First-principles data

compound, space group, functional, cell volume per atom [Å³ per atom], experimental value
SrCu2O2, I41/amd, r2SCAN, 14.7, -
TiAl, "Pmma, No. 51", PBEsol, 15.9, -
Pd6InSn7, "Cm, No. 8", PBEsol, 20.7, -
K2LiInAs2, "Cmce, No. 64", PBEsol, 26.2, volume = 26.55 Å³/atom (diffraction)
Hf5SSe8Te, "Cm, No. 8", r²SCAN+rVV10, 25.7, -
Ti3Fe5RuSi2Ge, "Cm, No. 8", PBEsol, 11.7, -
Fr4Na3LiTe4, I-42m, PET-MAD-S 1.6 (machine-learned potential), 40.3, -
SnGeSe4, C2/c, HSE06+D3, 24.9, -
BaCaAl4Se4Te4, C222, mBEEF, 31.8, -
PtNi3, R-3m, MACE-MPA-0 (machine-learned potential), 12.2, -
BaAl2Se2Te2, Cccm, PBEsol, 31.4, -
L12 Pt3Sn, "Pm-3m, No. 221", r2SCAN, 16.3, volume = 16.00 Å³/atom (diffraction)
PtInGa, "F-43m, No. 216", r2SCAN, 19.8, -
PtAu8, "I4/mmm, No. 139", PBEsol, 16.7, -
Zr2NiIr3, R-3m, PET-OMat-S (machine-learned potential), 16.2, -
Pt4GaSn, "P4/mmm, No. 123", PBEsol, 17.7, -